Crystal & Space group & Case & Method & Remark & Result & experiment \\
\hline
Ir$_2$Ru & Pnma & - & hybrid DFT (HSE06) & - & net moment 0.00 μB per atom & - \\
Ag2SeO3 & P21/c & - & r²SCAN+rVV10 & - & volume 14.1 Å³ per atom & volume = 14.53 Å³/atom (diffraction) \\
Mg$_2$N$_4$SiSn & I$\bar{4}$2m & - & Boltzmann equation in r²SCAN & - & share of the lattice thermal conductivity that is tunnelling between modes at 300 K by the Boltzmann equation in r2SCAN 0.31 %; ratio of the lattice thermal conductivity in r2SCAN at 300 K in the best direction to that in the worst 1.3; lattice thermal conductivity in r2SCAN at 300 K in the worst direction 41.86 W/(m K); mean width of the phonons, as a share of their frequency, in r2SCAN at 300 K 0.3 %; mean lattice thermal conductivity at 300 K by the Boltzmann equation in r2SCAN 49.34 W/(m K) & - \\
AlReO4 & Cmmm & - & DFT (r2SCAN) & - & largest atomic moment 0.25 μB; magnetisation 0.00 T; size of the spin polarisation at Fermi level 0.00 %; lead of parallel spins over the best other order -366 meV per magnetic atom & - \\
S$_{48}$Sb$_{17}$Sc$_{15}$ & P1 & - & DFT (r2SCAN) & - & energy of formation -1.14 eV per atom & - \\
Br$_4$KSc & P2$_1$/c & - & hybrid DFT (HSE06) & - & calculated least direct gap 4.50 eV; calculated band gap with spin-orbit coupling 4.47 eV; density 3.16 g/cm³; energy above competing phases 29 meV/atom & - \\
CuLiSe & F$\bar{4}$3m & temperature: 300 & Boltzmann equation in PET-MAD, on a structure that the potential relaxed and DFT didn't & - & mean width of the phonons, as a share of their frequency, at 300 K by the Boltzmann equation in a learned potential 4.10 % & - \\
Au$_2$PdSe$_6$Si$_2$ & Pbam & - & r²SCAN+rVV10 & - & shear modulus 9 GPa; Young's modulus 24 GPa & - \\
CaO$_{12}$Ta$_2$Ti$_2$Zn$_2$ & R$\bar{3}$ & - & hybrid DFT (HSE06) & - & calculated band gap 5.36 eV & - \\
Bi$_2$GaO$_5$ & Cmc2$_1$ & - & r²SCAN+rVV10 & - & largest atomic moment 0.20 μB; magnetisation 0.10 T; size of the spin polarisation at Fermi level 82 %; lead of parallel spins over the best other order 9 meV per magnetic atom & - \\
(101)-oriented zinc gallium telluride surface & I$\bar{4}$2m & - & DFT (r2SCAN) & - & surface energy 0.39 J/m² & - \\
K$_3$TeSeSBr & Pm, no. 6 & - & DFT (r2SCAN) & - & volume 34.5 Å³ per atom & - \\
Tl2Cd3Te4 & Ibam & - & DFT (r2SCAN) & - & volume 35.0 Å³ per atom & - \\
O$_{12}$Sn$_5$Ti & Pc & carriers: electrons & hybrid DFT (HSE06) & - & electron mass in HSE06, in the lightest direction 0.23 mₑ; electron mass in HSE06, in the heaviest direction 30.77 mₑ; assured density-of-states mass of the electrons in HSE06 0.48 mₑ; complexity factor of the electrons in HSE06 1.4; assured complexity factor of the electrons in HSE06 1.4; least vertical distance from the electrons' band to the next, near its edge, in HSE06 0.44 eV & - \\
C$_2$ScW & R$\bar{3}$m & - & DFT (r2SCAN) & - & resistivity at 300 K of a square wire 8 nm wide in r2SCAN 81.7 μΩ cm & - \\
B$_2$C$_{12}$Cs & P6/m & - & DFT (r2SCAN) & - & share of the positive part of the expansion at 300 K that modes with a negative Grüneisen parameter cancel, by r2SCAN 8 %; mean linear thermal expansion at 300 K in the full quasi-harmonic approximation by r2SCAN 10.7 10⁻⁶/K & - \\
Bi$_4$Nb$_{12}$O$_{13}$Ta$_6$ & P4/mmm & gap: HSE06 & r²SCAN, with independent particles & - & thickness for an optical density of 3 at 193 nm 53 nm; film's refractive index n at 193 nm 1.66; film's extinction coefficient k at 193 nm 2.04 & - \\
Cu$_4$Si & I4/m & - & DFT (r2SCAN) & - & spin polarisation of the current, negative for the minority spin 0.00 %; lowest plasma frequency of any direction 7.23 eV; highest plasma frequency of any direction 7.47 eV; resistivity times mean free path 9.1 10⁻¹⁶ Ω m²; resistivity times mean free path, along the best axis 9.0 10⁻¹⁶ Ω m²; resistivity times mean free path, along the worst axis 9.3 10⁻¹⁶ Ω m² & - \\
technetium monocarbide & Pm$\bar{3}$m & - & DFT (r2SCAN) & - & volume 11.4 Å³ per atom & - \\
As$_3$CdCuK$_2$Si & Pm & - & r²SCAN with independent particles and HSE06's gap & - & spread of the onset of absorption between polarisations 1.52 eV; electronic permittivity by independent particles 8.56; limiting solar efficiency of a film 500 nm thick 18.7 %; absorption coefficient at 589 nm 24.43 per μm & - \\
La$_2$NiO$_4$ & Immm & - & r²SCAN+U & - & density 6.55 g/cm³; energy above competing phases 88 meV/atom & La2NiO4 (Fmmm): density = 7.02 g/cm³ (powder, 298 K, from literature cell parameters, X-ray density) \\
Br$_2$H$_{12}$K$_8$Ni$_3$ & Pm$\bar{3}$m & - & DFT (r2SCAN) & - & energy of formation -0.54 eV per atom & - \\
FK$_5$Ni$_2$O$_4$ & P4/ncc & - & r²SCAN+U & - & calculated band gap 2.80 eV & - \\
InNa$_2$Se$_4$Y & P2/c & - & DFT (r2SCAN) & - & density 4.74 g/cm³; cohesive energy 3.78 eV/atom & - \\
NbO$_5$V & Cm & - & r²SCAN+rVV10 & - & density 4.09 g/cm³; energy above competing phases 61 meV/atom; cohesive energy 6.38 eV/atom & - \\
KMo$_2$Se$_6$V & P$\bar{6}$2m & temperature: 300 & DFT (r2SCAN) & - & lattice thermal conductivity in its best direction at 300 K by the Boltzmann equation in r2SCAN 8.96 W/(m K); mean lattice thermal conductivity with one isotope of each element at 300 K by the Boltzmann equation in r2SCAN 6.33 W/(m K); share of the heat-carrying phonons' scattering that is by four-phonon collisions at 300 K by the Boltzmann equation in r2SCAN 11.9 %; free path beyond which half of the heat is carried at 300 K by the Boltzmann equation in r2SCAN 40.4 nm; lattice thermal conductivity along a at 300 K by the Boltzmann equation in r2SCAN 8.96 W/(m K); lattice thermal conductivity along b at 300 K by the Boltzmann equation in r2SCAN 8.96 W/(m K) & - \\
Li$_4$MoO$_5$ & C2/c & - & r²SCAN+U & - & density 3.35 g/cm³; energy above competing phases -77 meV/atom & - \\
Co$_4$FeTa & P3m1 & - & r²SCAN, Reuss's bound at 300 K & - & Reuss bulk modulus at 300 K by r2SCAN 197.6 GPa & - \\
Ag2CdGeTe4 & I-4 & temperature: 300, bands: hse06, carriers: electrons, doping: 19 & phonons at Γ and the response to a field (r²SCAN+rVV10) & - & static permittivity, as AMSET was given it 13.9; polar phonon's effective energy 16 meV & - \\
(11$\bar{2}$0)-oriented AgLaMn$_2$O$_9$Sr$_3$ surface & P321 & - & r²SCAN+U & may be polar & surface energy 0.99 J/m² & - \\
Al$_6$Ca$_2$Cu$_3$Zn$_8$ & R$\bar{3}$m & - & DFT (r2SCAN) & - & phonon-limited resistivity at 300 K along the best direction in r2SCAN 14.30 μΩ cm; ratio of the highest to the lowest resistivity by direction in r2SCAN 1.03; phonon-limited resistivity at 77 K by Ziman's formula in r2SCAN 2.04 μΩ cm; rise of the phonon-limited resistivity with temperature at 300 K in r2SCAN 0.374 % per K; Drude lifetime of the electrons at 300 K 18.0 fs; plasma energy in r2SCAN 4.32 eV & - \\
NiSeS & Imma & - & r²SCAN+rVV10, at 300 K with vibrations & - & volume at 300 K with vibrations by r2SCAN 18.31 Å³ per atom & - \\